With r2SCAN, we obtain for HfPtSi [Pnma] (on the lattice of TiPtSi) a density of states within about 0.4 eV of the Fermi energy of 0.172 states/eV per atom.
With LDA, we obtain for ZrTi2GeO8 [Cm] (+3% shear strain between [100] and [010]) (remark: doubtful) a m_h* (harmonic average over directions) of 2.354 m0.
Calculations on MoPb2 [P6222] with r2SCAN yield a bulk modulus of 100 GPa.
With HSE06, we obtain for trigonal Zn₃Cd₃SSe₅ [P3m1] a calculated smallest direct gap of 1.900 eV.
Calculations on trigonal Ga₆PAs₅ [P3m1] with r2SCAN yield a V/N of 22.3 Å3/atom.
Calculations on orthorhombic InCuPI [I2₁2₁2₁] with PBEsol yield a largest I–ligand distance in the first coordination shell of 3.002 angstrom.
Calculations on tetragonal MgSnO₂ [P4mm] (at 4 GPa) with PET-OMAD-S+D3(BJ) (machine-learned potential) yield a V/N of 14.2 Å3/atom.
Experiment gives BeTe (F-43m) a smallest direct gap of 4.1 eV (298 K). Calculations on wurtzite BeTe with GW (G0W0@PBE) yield a calculated smallest direct gap of 3.833 eV.
With PBEsol, we obtain for tetragonal HgCd₂Te₃ [I4̄m2] (-2.4% biaxial strain in the (001) plane) an elastic strain energy of 5.412 meV atom⁻¹ and a direction-averaged in-plane stress σ_ip (positive for tension) of -1.027 GPa.
Calculations on cubic Co₄MoTi [F4̄3m] with PBE yield a density of states within about 0.2 eV of the Fermi energy of 1.717 states/eV per atom.
With PBEsol, we obtain for hexagonal ZnAu₅Pt₆ [P6̄m2] a density of states within about 0.4 eV of the Fermi energy of 0.533 states/eV per atom.
With MACE-MPA-0 (machine-learned potential), we obtain for Mn6Pt5Cu [Pmmm] (-1.6% biaxial strain in the (010) plane) a V/N of 14.6 Å3/atom.
With PBEsol, we obtain for Li3Bi [P63/mmc] (+2.4% uniaxial strain along [11-20], other dimensions held) (remark: doubtful) an ε_∞ (isotropic average) of 10.20.
With PBE+U, we obtain for cubic Mn₃Cr₄KO₁₂ [Im3̄] a maximum spin magnetic moment on a single atom of 3.940 μB.
As measured, Ag3AsSe3 (R3c) has a volume of 23.06 Å³/atom (diffraction). With r2SCAN, we obtain for Ag3AsSe3 [R3c] a V/N of 23.9 Å3/atom.
With Stillinger-Weber (force field), we obtain for trigonal Cd₂HgSTe₂ [P3m1] (remark: without LO-TO splitting) a highest phonon wavenumber at q = 0 (without LO–TO splitting) of 340 cm-1.